With r2SCAN meta-GGA, we obtain for MgSc2Ti (No. 65) an a-axis lattice constant of 4.535 Å, a unit cell dimension b of 4.536 Å, a lattice constant c of 8.593 Å, a theoretical density of 3.046 g/cc, a ⟨dNN⟩ of 3.064 Å and an avg. distance from Ti to its 12 NNs of 3.080 Å.
With rVV10, we obtain for PtSnSeS2 (No. 12) (-2.25% biaxial strain in the (010) plane) a calculated band-gap energy of 0.8 eV.
Calculations on Ca2MgTe3 (No. 164) with WC yield a V/N of 29 Å³ per atom.
Calculations on Ti2RuSi2 (No. 71) with GGA-PBEsol (remark: without LO-TO splitting) yield a highest optical phonon frequency at Γ of 514 cm-1.
With PBEsol+DMFT, we obtain for CrNi5 (No. 123) a max. long-lived d moment (PM state) of 0.491 Bohr magnetons, a largest instantaneous d-shell magnetic moment of 2.118 Bohr magnetons and a quasiparticle mass enhancement of 1.960.
Calculations on Mg2CdZn3S6 (No. 156) with GGA-PBEsol yield a V/N of 21 Å³ per atom.
With MACE-MPA-0 (machine-learned potential), we obtain for ZnGa2SiAs4 (No. 121) a V/N of 23 Å³ per atom.
With optPBE-vdW, we obtain for La3AuGa2 (No. 123) (-1.5% biaxial strain in the (001) plane) an electronic density of states near the Fermi level (within about 0.2 eV) of 0.991 states/eV per atom, a strain energy Es of 1.418 meV atom⁻¹ and an average in-plane stress (σxx + σyy)/2 (tensile > 0) of -0.376 GPa.
With GGA-PBEsol, we obtain for Mn2Fe4AlSn5 (No. 71) a net magnetization of 0.9 μB per atom.
Calculations on NaCu3SSe (No. 156) with GGA-PBEsol yield a V/N of 21 Å³ per atom.
Calculations on Cs3RbS2 (No. 115) with v2-sregTM yield an electron band mass of 0.36 m_0.
With HSE06 hybrid DFT, we obtain for CdHgZn2Se4 (Cm) an a-axis lattice constant of 15.48 Å, a unit cell dimension b of 4.178 Å, a lattice constant c of 7.276 Å, a theoretical density of 6.047 g/cc, a ⟨dNN⟩ of 2.522 Å and an angle between the a and c axes of the conventional cell of 117.6 °.
Calculations on HfMoSe2Te2 (No. 187) with rVV10 yield a lowest Γ-point phonon frequency excluding acoustic modes (imaginary reported as negative) of 18.10 cm-1.
Calculations on CdHgS2 (No. 115) (at 2 GPa) with GGA-PBEsol yield a calculated minimum direct band gap of 0.208 eV.
With PET-MAD-S 1.6 (machine-learned potential), we obtain for CaZn2SiGe (No. 63) (remark: doubtful: the cell and its end members may not have kept one structure) an E_mix (ref. CaZn2Si2 and CaZn2Ge2, both I4/mmm) of 3.986 meV atom⁻¹.
Calculations on 3R-WS2 (R3m) (+2.4% shear strain between [11-20] and [1-100]) with GFN1-xTB (tight binding) yield a strain energy Es of 2.559 meV atom⁻¹ and a shear stress σs of 2.014 GPa.
Calculations on MgCuZn3O5 (No. 44) with HSE06 hybrid DFT yield an E_form of -1.5 eV per atom.
Calculations on LaTi2Ir3 (No. 123) with vdW-DF3-opt2 yield an E_form of -0.8 eV per atom.
Calculations on Mg4SeTe3 (R3m) (-2.4% biaxial strain in the (0001) plane) with GW (G0W0@r²SCAN) yield a calculated band-gap energy of 3.4 eV.
With optB88-vdW, we obtain for CdHg5Te6 (No. 156) a calculated band-gap energy of 0.0 eV.
Calculations on TiAs2S6 (No. 146) with GW (G0W0@PBEsol) yield a calculated band-gap energy of 2.5 eV.
Calculations on MoSiGe (No. 153) (-0.75% biaxial strain in the (0001) plane) with PET-MAD-S 1.6 (machine-learned potential) yield a lowest Γ-point phonon frequency excluding acoustic modes (imaginary reported as negative) of 162.3 cm-1.
With HSE06 hybrid DFT, we obtain for BaAu3 (R-3m) an E_form of -0.5 eV per atom.
As measured, unstrained Hf (P63/mmc) has a volume of 22.35 Å³/atom (diffraction). With HSE06 hybrid DFT, we obtain for α-hafnium metal (-0.5% biaxial strain in the (10-10) plane) a V/N of 23 Å³ per atom.